Simulation summary

With r2SCAN, we obtain for the (110) face of rutile SnO2 (#136) (6.8 Å film) an ionization potential of 8.10 eV. When SnO2 (P42/mnm) is measured, the ionisation energy is 7.9 eV (valence band maximum relative to vacuum).
With SevenNet-0 (machine-learned potential), we obtain for the (010) face of orthorhombic ordered TaAs0.5P0.5 (#44) (3.4 Å film) a surface energy of 1.54 J/m².
Calculations on the (11-20) face of trigonal PtRb2C2 (#164) (8.2 Å film) with HSE06@PBE yield a theoretical smallest direct gap of 1.328 eV.
With r2SCAN, we obtain for the (001) face of monoclinic ordered Sn0.25Ge0.75 (#12) (7.2 Å film, hydrogen-capped) a theoretical smallest direct gap of 1.398 eV.
Calculations on cubic Fe (#225) with r2SCAN (remark: doubtful) yield a density of states within about 0.2 eV of the Fermi level of 1.538 states/eV per atom and a mean Fermi velocity of 3.882 10⁵ m/s.
With PBEsol, we obtain for the Mg_Si defect (next to 4 Ge) in trigonal Ge3Si2C (#156) (1 in 8) a lattice constant c of 9.148 Å, a mean distance from the doped site to its 4 nearest neighbours of 2.526 Å and a change in volume per atom of -3.728 %.
With r2SCAN, we obtain for InBr (Cmcm) a volume of 32.5 Å³ per atom. Measurements on InBr (Cmcm) find a volume of 32.67 Å³/atom (diffraction).
Calculations on the v_Br⁰ defect in vacancy-ordered double perovskite PtRb2Br6 (36-atom cell) with PBE yield a mean outward shift of the defect site's first shell of neighbours of -0.030 Å and a largest shift of a host atom of 0.202 Å.
With PBEsol, we obtain for the (0001) surface of InCu3O2 (R-3m) (13.1 Å film) an electron affinity of 4.03 eV.
With revPBE, we obtain for the (11-20) surface of PbS (P63mc) (4.1 Å film) an electron affinity of 2.72 eV. When PbS (Fm-3m) is measured, the electron affinity is 4.6 eV (300 K).
With LDA, we obtain for trigonal TaWSe3Te (#156) (remark: doubtful) a density of states within about 0.4 eV of the Fermi level of 0.421 states/eV per atom.
With TPSS, we obtain for the v_O⁰ defect (site 3 of 4) in monoclinic ordered Ge0.25Si0.75O2 (#10) (48-atom cell) a theoretical widest gap near the Fermi level of 3.130 eV and a theoretical gap between filled and empty levels of 3.130 eV.